DFT results

| crystal | space group | case | theory | remark | result | measured |
|---|---|---|---|---|---|---|
| tetragonal MnCoLi₂ | P4/mmm, no. 123 | - | r²SCAN | doubtful | ΔHf 0.22 eV/atom | - |
| tetragonal hafnium germanate | P4̄m2, no. 115 | - | GGA-PBEsol | doubtful | ε∞ (isotropic average) 5.798; orientationally averaged refractive index in the long-wavelength limit 2.408 | - |
| Mo3GaC2 | P63/mmc | - | TPSS | - | D(E) averaged from about 0.4 eV below to about 0.4 eV above EF 0.678 states/eV per atom | - |
| tetragonal Mn₂Ga₅ | P4/mbm, no. 127 | - | HSE | - | D(E) averaged from about 0.4 eV below to about 0.4 eV above EF 0.336 states/eV per atom; spin polarization near the Fermi level -9.27 %; largest single-site spin moment (m_max) 3.425 Bohr magnetons | ordered moment 1.777 μB (for Mn, neutron diffraction) |
| NbPd7 | Fm-3m | at 3 GPa | optPBE-vdW | - | D(E) averaged from about 0.2 eV below to about 0.2 eV above EF 0.822 states/eV per atom; Voigt–Reuss–Hill shear modulus 73.25 GPa; VRH-averaged elastic modulus E 195.2 GPa; elastic constant C11 253.6 GPa; elastic constant C12 163.9 GPa; elastic constant C44 101.8 GPa | - |
| hexagonal diamond elemental silicon | P6₃/mmc, no. 194 | (112̄0) in-plane biaxial strain of -1.2% | LDA | - | strain energy Es 3.946 meV atom⁻¹; avg. in-plane stress (+ = tension) -2.704 GPa | - |
| orthorhombic ScGa₂N₃ | Amm2, no. 38 | lattice parameters set to ScAl₂N₃ values | HLE16 | - | hole effective mass (harmonic mean over directions) 0.436 mₑ | - |
| tetragonal PbBeSTe | I4̄m2, no. 119 | - | SevenNet-l3i5 (machine-learned potential) | without LO-TO splitting | maximum zone-center phonon frequency (no LO-TO splitting) 684 cm-1 | - |